First-principles data

At the hybrid DFT (HSE06) level, K2ZnSiTe4 (space group #15) shows a computed Eg of 1.77 eV.

According to r2SCAN+rVV10, BeSiAsP (space group Cc) has a cell volume per atom of 17.6 A^3/atom.

At the DFT (r2SCAN) level, Ag2InAlSe4 (space group #82) shows a crystallographic density Dx of 5.31 g cm⁻³, an energy relative to competing phases of 1 meV/atom and a cohesive energy (E_coh) of 3.37 eV/atom.

According to DFT (r2SCAN), monoclinic Cu2SiS3 has a shear modulus of 39 GPa and a modulus of elasticity of 103 GPa.

At the DFT (r2SCAN) level, Hf2Be3 (space group #63) (remark: the magnetic order is undecided) shows a total magnetic moment per atom of 0.09 Bohr magnetons per atom.

At the r2SCAN+rVV10 level, berndtite (tin(IV) sulfide) (space group #164) shows a formation enthalpy of -0.52 eV/atom. As measured, SnS2 (P-3m1) has a formation enthalpy of -40 kcal/mol, or -0.578 eV/atom (298 K).

According to DFT (r2SCAN), Ti5CuBi3 (space group #193) has a cell volume per atom of 18.7 A^3/atom.

According to r2SCAN+DMFT at 600 K, Ba2Ru3O10 (space group #12) (double counting: following, bands: r2scan, kelvin: 600) has a share of the density of states projected onto magnetic ions at the poorer gap edge in dynamical mean-field theory (0 if there is no gap or a wide band sets it) of 0.00 %.

At the r2SCAN+rVV10 level, NaSrBr3 (space group #148) shows an incompressibility of 21 GPa.

At the a fit to the RPA's screening (on r2SCAN's bands) level, Li5NbO5 (space group #12) shows a screening parameter of 1.34 Å⁻¹.

At the r2SCAN+U level, CuCrO2 (copper(I) chromite) (space group #194) shows a formation enthalpy of -1.76 eV/atom. In the lab, CuCrO2 (delafossite 3R, R-3m) shows a formation enthalpy of -670.8 kJ/mol (powder, 298 K, third-law analysis of literature emf data with measured heat capacity).

At the r2SCAN+U level, FeVSbO6 (space group P42nm) shows a crystallographic density Dx of 5.63 g cm⁻³ and an energy relative to competing phases of -3 meV/atom.

According to r2SCAN+rVV10, AgAlSnTe4 (space group #82) has a shear modulus of 15 GPa and a modulus of elasticity of 39 GPa.

At the DFT (r2SCAN) level, the (211) surface plane of Tb4Rh7Sb6 (space group #229) shows a work function Φ of 3.78 eV.

According to DFT (r2SCAN), the (001) surface plane of CoGa3 (space group #136) (no spin) has a surface energy per unit area of 1.18 J/m2.

At the DFT (r2SCAN) level, the (0001) surface of KGeP (space group P63mc) shows a surface energy per unit area of 0.50 J/m2.

According to DFT (r2SCAN), the (110) surface plane of Sc3HgN (space group #221) has a work function Φ of 2.64 eV.

At the r2SCAN+rVV10 level, BaInAlTe4 (space group I222) shows a cell volume per atom of 36.2 A^3/atom.

At the DFT (r2SCAN) level, LaNbSi (space group #129) shows a total magnetic moment per atom of 0.00 Bohr magnetons per atom.

At the DFT (r2SCAN) level, Pr3Ta2N6 (space group #139) (remark: 4f levels left out) shows a computed Eg of 0.00 eV.

At the DFT (r2SCAN) level, SrZn(CO3)2 (space group #148) shows a cell volume per atom of 11.6 A^3/atom.

At the hybrid DFT (HSE06) level, Ag2BeSiSe4 (space group I-4) shows a computed minimum direct band gap of 2.44 eV.

According to r2SCAN+rVV10, Sr4Sb2O (space group #139) has a crystallographic density Dx of 4.35 g cm⁻³, an energy relative to competing phases of 303 meV/atom and a cohesive energy (E_coh) of 3.86 eV/atom.

According to DFT (PBEsol), CoGa4Al (space group #140) has a crystallographic density Dx of 6.65 g cm⁻³, an energy relative to competing phases of 6 meV/atom and a total DOS at the Fermi energy of 0.46 per eV per atom.

According to DFT (r2SCAN), the (201) surface plane of RuNbO4 (space group #12) has a surface energy per unit area of 0.94 J/m2.

According to DFT (r2SCAN), Tl2BaO2 (space group R-3m) has a formation enthalpy of -1.51 eV/atom.

At the derived from r2SCAN and from the RPA on formation and cohesion (on r2SCAN's orbitals) level, Rh6Pb2B (space group #225) shows a RPA heat of formation per unit volume of 2.01 kJ/cm³.

According to DFT (r2SCAN), CuGePSe (space group #160) has a crystallographic density Dx of 5.02 g cm⁻³, an energy relative to competing phases of 24 meV/atom, a cohesive energy (E_coh) of 3.62 eV/atom and a total DOS at the Fermi energy of 0.12 per eV per atom.

At the hybrid DFT (HSE06) level, Ti2Si2O7 (space group #12) shows a cell volume per atom of 11.0 A^3/atom.

According to DFT (r2SCAN), the (110) surface plane of K2SiN2 (space group #122) has a surface energy per unit area of 0.72 J/m2.

According to DFT (r2SCAN), ScMo2O6 (space group P21/c) has a formation enthalpy of -2.58 eV/atom.

According to r2SCAN+rVV10, CaSnF6 (space group #148) has an incompressibility of 19 GPa.